Computed values

| Compound | Symmetry | Case | lab value | Functional | Remark | Result |
|---|---|---|---|---|---|---|
| lutetium tantalum oxide (LuTaO₄) | #31 | - | - | SevenNet-l3i5 (machine-learned potential) | - | lowest zone-centre optic mode frequency (negative when imaginary) 20.06 1/cm |
| zinc-blende ZnSe | #216 | under biaxial strain of +3% in the (001) plane | unstrained ZnSe (F-43m): volume 22.55 Å³/atom (diffraction) | r2SCAN meta-GGA | - | mean atomic volume 23.1 Å^3/atom |
| gallium aluminum nitride (Ga₂AlN₃) | #36 | under biaxial strain of -0.8% in the (001) plane | - | GLLB-SC | - | CBM effective mass 0.25 m₀ |
| C2SiN4 | Cc | - | - | DFT (PBE) | doubtful | orientationally averaged effective hole mass (harmonic average) 1.129 m₀ |
| Mn6FeNi | Pm-3 | - | - | r2SCAN meta-GGA | doubtful | G_H 97.41 GPa; Young's modulus E in the Hill approximation 263.9 GPa; elastic stiffness constant C11 528.5 GPa; elastic stiffness constant C12 189.8 GPa; elastic stiffness constant C44 66.09 GPa; isotropic Poisson ratio (VRH) 0.355 |
| γ-Li₃AsO₄ | - | under biaxial strain of +1.5% in the (001) plane | - | DFT (PBE) | - | d_max from As to its first coordination shell 1.731 Å; relative change in the (001) interplanar spacing -1.114 % |
| Co-Pd compound Co₂Pd | #164 | - | - | DFT (PBE) | - | magnetic moment per atom 1.27 Bohr magnetons per atom |
| cubic ZrO₂ | #225 | under 9 GPa | ZrO2 (cubic, Fm-3m) at ambient pressure: a = 5.065 Å, density 5.89 g/cm³ (single crystal, synthetic gem cubic zirconia) | DFT (PBEsol) | - | lattice parameter a 5.012 Å; crystallographic density D_x 6.502 g cm⁻³; average nearest-neighbor distance 2.170 Å; shortest Zr–neighbor distance in the first coordination shell 2.170 Å; d_max from Zr to its first coordination shell 2.170 Å; relative volume change -3.245 % |
| Nb₇Mn₆B₆C₂ | #175 | - | - | DFT (PBE) | - | magnetic moment per atom 0.00 Bohr magnetons per atom |
| Nb | #229 | - | longitudinal speed of sound 4.92 km/s (polycrystal, 293 K), transverse speed of sound 2100 m/s (bcc), Debye temperature 276 K (bcc) | PET-MAD-S 1.6 (machine-learned potential) | - | longitudinal acoustic velocity (polycrystalline average) 3.720 km s⁻¹; shear sound speed (polycrystalline) 0.964 km s⁻¹; θ_D^el 124.4 K |
| ZrGeO₄ | #123 | - | ZrGeO4 (I41/a): volume 10.41 Å³/atom (diffraction) | r2SCAN meta-GGA | - | mean atomic volume 10.1 Å^3/atom |
| ordered Sn₀.₇₅Si₀.₂₅O₂ | #10 | - | - | DFT (PBEsol) | - | theoretical minimum direct band gap 1.350 eV |
| In-W compound InW₃ | #225 | - | - | DFT (PBEsol) | - | elastic stiffness constant C44 138.5 GPa; isotropic Poisson ratio (VRH) 0.412 |
| Sn2GeSi | P-4m2 | - | - | PBE+D3(BJ) | doubtful | G_H 31.21 GPa; Young's modulus E in the Hill approximation 77.47 GPa; elastic stiffness constant C11 96.78 GPa; elastic stiffness constant C12 17.68 GPa; elastic stiffness constant C13 34.94 GPa; elastic stiffness constant C33 79.92 GPa |
| ordered Cd₀.₅Zn₀.₅S | #115 | - | - | DFT-LDA | - | theoretical band-gap energy 1.54 eV |
| YLiOSe | #156 | - | - | MACE-MPA-0 (machine-learned potential) | - | mean atomic volume 19.2 Å^3/atom |